Simulation summary

Experimentally, InTe (I4/mcm) has a formation enthalpy of -17.2 kcal/mol (298 K). Within DFT-PBEsol, InTe (space group Fm-3m) is found to have an E_form of -0.28 eV per atom.
Measurements on MgGeO3 (phase not stated) find a formation enthalpy of -1208.3 kJ/mol (298 K). orthorhombic perovskite MgGeO3 was studied in DFT-HSE06, where its E_form equals -2.11 eV per atom.
PuNiC2 (space group Amm2) was studied in DFT-r2SCAN, where its E_form equals -0.23 eV per atom.
Ge1 Si1 Ta1 (space group P3_212) was studied in DFT-r2SCAN, where its E_form equals -0.30 eV per atom.
Within DFT-r2SCAN, Mg3 Ni1 O4 (space group R-3m) is found to have an E_form of -2.52 eV per atom.
Within r2SCAN+rVV10, In2 S4 Zn1 (space group R3m) is found to have an E_form of -0.76 eV per atom.
Heusler ScPt2In was studied in DFT-r2SCAN, where its E_form equals -1.01 eV per atom.
Measurements on La2Sn2O7 (Fd-3m) find a formation enthalpy of -3091 kJ/mol, or -2.912 eV/atom (drop solution calorimetry with the oxides' enthalpies). Within DFT-r2SCAN, La2Sn2O7 (space group P-1) is found to have an E_form of -2.63 eV per atom.
Within DFT-r2SCAN, Po1 Sr1 (space group Fm-3m) is found to have an E_form of -1.77 eV per atom.
Within DFT-r2SCAN, Os1 Sb1 Ta1 (space group F-43m) is found to have an E_form of -0.34 eV per atom.
Within DFT-r2SCAN, O4 Sr1 Tb2 (space group Pnma) is found to have an E_form of -3.63 eV per atom.
Ag1 Nd1 O2 (space group R-3m) was studied in DFT-r2SCAN, where its E_form equals -2.31 eV per atom.
Within r2SCAN+rVV10, TaVW (space group Imma) is found to have an E_form of -0.14 eV per atom.
Within r2SCAN+U, NiHfBr6 (space group P-31c) is found to have an E_form of -1.25 eV per atom.
Within DFT-r2SCAN, As2 Ge1 Mg1 (space group I-42d) is found to have an E_form of -0.36 eV per atom.
Within DFT-r2SCAN, Al3 Pd4 Zn1 (space group R-3m) is found to have an E_form of -0.82 eV per atom.